{"compound": "HfZrCN", "space_group": "#6", "system": "+1% uniaxial strain along [010]", "method": "PBEsol", "electronic density of states near the Fermi level (within about 0.4 eV) [states/eV per atom]": 0.240, "total energy per atom referenced to zero strain [meV/atom]": 1.564, "uniaxial stress (tension positive) [GPa]": 4.389}
{"compound": "Zr3Si3N8", "space_group": "P-6", "method": "HSE06@PBE", "calculated Eg^dir [eV]": 3.304}
{"compound": "TaPd3", "space_group": "#221", "method": "WC", "calculated energy band gap [eV]": 0.00}
{"compound": "Tl4AgScH8", "space_group": "Cmmm", "method": "LDA", "V/N [Å^3/atom]": 14.3}
{"compound": "ordered Mg0.5Cd0.25Zn0.25Se", "space_group": "#166", "method": "RPBE", "Hill shear modulus [GPa]": 34.84, "VRH Young's modulus [GPa]": 87.60, "elastic stiffness constant C11 [GPa]": 107.4, "elastic stiffness constant C12 [GPa]": 37.02, "elastic stiffness constant C13 [GPa]": 35.99}
{"compound": "Ga4TeSe3", "space_group": "P3m1", "method": "PBE+D3(BJ)", "direction-averaged hole mass mh (harmonic mean) [m_0]": 0.150}
{"compound": "NbW3S3Se5", "space_group": "#6", "method": "GFN1-xTB (tight binding)", "frequency of the lowest Γ-point optical mode (negative values denote imaginary frequencies) [cm⁻¹]": 16.71}
{"compound": "MgScS2I", "space_group": "#119", "system": "on the lattice of MgScSe2I", "method": "PBEsol", "calculated Eg^dir [eV]": 1.925}
{"compound": "Hf2ZrTiO8", "space_group": "P-4m2", "system": "at 1.5 GPa", "method": "LDA", "calculated energy band gap [eV]": 2.24}
{"compound": "ordered In0.75Al0.25N", "space_group": "#156", "method": "MACE-MPA-0 (machine-learned potential)", "V/N [Å^3/atom]": 14.7}
{"compound": "B2NP", "space_group": "#156", "method": "GFN1-xTB (tight binding)", "me* [m_0]": 0.74}
{"compound": "face-centered cubic scandium", "method": "PBE", "elastic stiffness constant C44 [GPa]": 31.52, "Poisson's ratio νH in the Hill approximation": 0.308, "vL (polycrystal) [km/s]": 5.182, "transverse wave speed cT in a polycrystalline solid [km/s]": 2.731, "elastic Debye temperature θD [K]": 312.4, "measured": "Sc (P63/mmc): Poisson's ratio 0.279 (polycrystal, 295 K), longitudinal speed of sound 5.57 km/s, transverse speed of sound 3.07 km/s, Debye temperature 346 K (calorimetric, limit T to 0 K)"}
{"compound": "ordered In0.6Ga0.2Al0.2N", "space_group": "#160", "method": "PET-OMat-S (machine-learned potential)", "elastic stiffness constant C44 [GPa]": 55.27, "Poisson's ratio νH in the Hill approximation": 0.289, "empirical Vickers hardness estimate [GPa]": 10.07, "vL (polycrystal) [km/s]": 6.113, "transverse wave speed cT in a polycrystalline solid [km/s]": 3.329, "elastic Debye temperature θD [K]": 457.6}
{"compound": "cubic K2SnCl6", "space_group": "Fm-3m", "method": "PBE", "remark": "doubtful", "direction-averaged hole mass mh (harmonic mean) [m_0]": 1.625}
{"compound": "Pb2HfZrO6", "space_group": "P4mm", "method": "SevenNet-l3i5+D3(BJ) (machine-learned potential)", "frequency of the lowest Γ-point optical mode (negative values denote imaginary frequencies) [cm⁻¹]": -58.65}
{"compound": "Na2TaNbO6", "space_group": "R-3", "method": "LDA", "enthalpy of formation [eV/atom]": -2.94}
{"compound": "Ti2Nb4C3", "space_group": "#164", "method": "r²SCAN", "remark": "doubtful", "electronic density of states near the Fermi level (within about 0.2 eV) [states/eV per atom]": 0.653}
{"compound": "KTlF4", "space_group": "#140", "method": "PBE", "V/N [Å^3/atom]": 16.6}
{"compound": "PF5", "space_group": "P63/mmc", "system": "on the lattice of AsF5", "method": "HSE06@PBE", "calculated energy band gap [eV]": 9.98}
{"compound": "RbYCr2O6", "space_group": "#123", "method": "PBEsol", "net magnetization [Bohr magnetons per atom]": 0.40}
{"compound": "HfZr3O8", "space_group": "P-4m2", "system": "-2.4% biaxial strain in the (001) plane, other dimensions held", "method": "PBEsol", "calculated Eg^dir [eV]": 4.270}
{"compound": "Ti3V2Si3", "space_group": "#193", "system": "-3% biaxial strain in the (10-10) plane", "method": "PET-OMAD-S (machine-learned potential)", "total energy per atom referenced to zero strain [meV/atom]": 25.32, "average in-plane normal stress (+ tensile, − compressive) [GPa]": -10.12}
{"compound": "Sr2ScTaO6", "space_group": "#123", "method": "PBEsol", "remark": "doubtful", "direction-averaged hole mass mh (harmonic mean) [m_0]": 1.438}
{"compound": "ordered Hf0.25Zr0.5Ti0.25Se2", "space_group": "#160", "method": "PBEsol", "V/N [Å^3/atom]": 20.6}
{"compound": "ordered MoS0.25Se1.75", "space_group": "#156", "system": "+2% biaxial strain in the (0001) plane", "method": "LDA", "calculated energy band gap [eV]": 0.25}
{"compound": "NdMn2Si2", "space_group": "#139", "method": "PBEsol", "V/N [Å^3/atom]": 15.7, "measured": "volume 16.98 Å³/atom (diffraction)"}
{"compound": "GaAl2N3", "space_group": "P3m1", "system": "+2% uniaxial strain along [0001]", "method": "PBE", "V/N [Å^3/atom]": 11.4}
{"compound": "dhcp iron", "space_group": "#194", "method": "r²SCAN+rVV10", "remark": "doubtful", "electronic density of states near the Fermi level (within about 0.2 eV) [states/eV per atom]": 1.573, "average band velocity magnitude at EF [10⁵ m/s]": 2.906}
{"compound": "ordered CaSn0.5Ge0.5F4", "space_group": "#99", "system": "at 1 GPa", "method": "LDA", "V/N [Å^3/atom]": 12.8}
{"compound": "CdHgZn2S4", "space_group": "P3m1", "method": "HSE06@PBE", "calculated Eg^dir [eV]": 1.594}
{"compound": "ordered Sc0.5Al0.5N", "space_group": "#12", "method": "PBEsol", "frequency of the lowest Γ-point optical mode (negative values denote imaginary frequencies) [cm⁻¹]": 209.6, "mean electronic dielectric constant ε∞": 6.398, "zero-frequency electronic refractive index (directional average)": 2.530}
{"compound": "TiSi2O6", "space_group": "#21", "system": "+2% biaxial strain in the (001) plane", "method": "PBE", "V/N [Å^3/atom]": 16.2}